First-principles data

When Co3Fe2Ni5 (No. 123) is calculated with WC (remark: doubtful: it includes the strain energy of another functional's geometry), the formation energy is 0.10 eV/atom. We ran MACE-MPA-0 (machine-learned potential) on Ce2CoO4 (I4/mmm) (remark: without LO-TO splitting) and found that its highest zone-center phonon is 629 cm-1. When ZrCl4 (P2/c) is calculated with PBE+D3(BJ), the shortest distance from Cl to its first shell of neighbours is 2.322 Å and the longest distance from Cl to its first shell of neighbours is 2.674 Å. When a sheet of WSeTe (+1% uniaxial strain along the shortest lattice vector, other dimensions fixed) is calculated with HSE06@PBE, the ionization potential is 4.95 eV. When LaLuAl2O6 (No. 123) is calculated with LDA (remark: without LO-TO splitting), the highest zone-center phonon is 853 cm-1. We ran PET-OMat-S (machine-learned potential) on Cu2NiSn (No. 38) ((001) in-plane biaxial strain of +1%) and found that its volume is 14.0 Å³/atom. In the lab, unstrained Cu2NiSn (Fm-3m) shows a volume of 13.26 Å³/atom (diffraction). We ran PBEsol on ordered In0.4Ga0.6P (No. 160) and found that its lattice constant a is 3.967 Å, its lattice constant c is 48.83 Å, its density is 4.444 g/cm³ and its mean distance to the nearest neighbour is 2.400 Å. We ran r2SCAN on indium (No. 221) and found that its density of states within about 0.2 eV of the Fermi level is 0.522 states/eV per atom. When ordered Sn0.5Si0.5C (No. 156) is calculated with HSE06@PBE, the computed band gap is 1.86 eV. When AlBNAs (P3m1) is calculated with r2SCAN+rVV10, the density is 3.758 g/cm³, the mean distance to the nearest neighbour is 2.074 Å, the lattice constant a is 2.630 Å and the mean distance from the Al site to its 9 nearest neighbours is 2.683 Å. We ran optB88-vdW on phosphorus pentachloride (No. 14) and found that its electron effective mass is 1.36 m_e. When Ti2Si3C5 (No. 160) (+2.4% biaxial strain parallel to (0001), zero out-of-plane strain) is calculated with rSCAN, the hole mass (harmonic mean over directions) is 2.113 m_e.